DFT results

According to HSE06, a (11-20)-oriented CuPt-ordered In2SbAs surface (8.9 Å thick film) has a calculated E_gap of 1.35 eV. In experiments on InAs0.50Sb0.50 (alloy, zinc blende, F-43m), the band gap is 0.11 eV (film, 5 K, magneto-infrared transmission).

According to GLLB-SC, a sheet of MoO3-II (space group P21/m) (2 layers) has a calculated E_gap of 3.26 eV. Measurements on bulk MoO3 (α) find a band gap of 3.0 eV (approximate, reported values vary from 2.7 to 3.2 eV).

According to PBEsol, ilmenite CdSnO3 has a calculated E_gap of 1.04 eV. As measured, CdSnO3 (R-3) has a band gap of 3.07 eV (ilmenite).

At the HSE06@PBE level, the (010) surface of InGa2P3 (space group Imm2) (11.8 Å film) shows a calculated E_gap of 1.52 eV.

At the RPBE level, a film with its surfaces parallel to the (001) planes of CuAl5 (around 13 Å thick, {111} surface in the parent cubic setting, substitutional Mg on the outermost Al sites) shows a calculated E_gap of 0.00 eV.

According to HSE03, BC8 Si has a calculated E_gap of 0.00 eV. Experiment gives it a band gap of 0.03 eV (BC8, direct).

According to HSE06@PBE, a (11-20)-oriented Ga3P2As surface (space group P3m1) (3.9 Å thick film) has a calculated E_gap of 2.44 eV.

According to PBE, the (100) surface of W2Mo (space group C2/m) (14.3 Å film) has a calculated E_gap of 0.00 eV.

At the HSE06 level, TiSi3C4 (space group P3m1) shows a calculated E_gap of 1.79 eV.

According to PBE+D3(BJ), MgCdSSe (space group P3m1) has a calculated E_gap of 1.45 eV.

According to PBE0@PBE, MgPbSSe (space group R3m) has a calculated E_gap of 1.89 eV.

According to PBE, a (010)-oriented TiNbO4 surface (space group Cmmm) (13.6 Å thick film) has a calculated E_gap of 0.00 eV.

At the r2SCAN level, a (111)-oriented Ag3Pt surface (space group Pm-3m) (9.3 Å thick film) shows a calculated E_gap of 0.00 eV.

At the optB88-vdW level, the (010) face of herzenbergite (SnS) (8.0 Å thick film) shows a calculated E_gap of 1.05 eV. Experimentally, bulk SnS (orthorhombic, Pnma) has a band gap of 1.1 eV (approximate).

At the HSE06 level, a (010)-oriented GeSiN2O surface (space group Cm) (6.0 Å thick film) shows a calculated E_gap of 3.18 eV.

According to PBE, the (100) surface of LaPd2Al2 (space group P4/nmm) (6.6 Å film) has a calculated E_gap of 0.00 eV.

According to PBE, a (111)-oriented L12 PtNi3 surface (space group Pm-3m) (10.6 Å thick film) has a calculated E_gap of 0.00 eV.

According to LDA, SiGeC2 (space group P-4m2) has a calculated E_gap of 1.41 eV.

According to HSE06@PBE, MgZn5Al4N8 (space group C2) has a calculated E_gap of 2.62 eV.

At the LDA (VWN) level, a 2D sheet of InGaS2 (space group R3m) (layer count 2) shows a calculated E_gap of 1.25 eV.

At the PBEsol level, a (010)-oriented Au3In2Sb surface (space group C2/m) (7.9 Å thick film) shows a calculated E_gap of 0.00 eV.

At the PBEsol level, KSbS2 (space group C2/c) shows a calculated E_gap of 1.27 eV. In experiments on KSbS2 (C2/c), the band gap is 1.67 eV (polycrystal, 300 K, database entry flagged as not calculated).

At the HSE06 level, ScInN2 (space group P4/mmm) shows a calculated E_gap of 1.69 eV.

At the PBEsol level, a 2D sheet of Hf2Sn2TeS3Se4 (remark: doubtful: the gap is so narrow that the bands may be crossed or inverted) shows a calculated E_gap of 0.10 eV.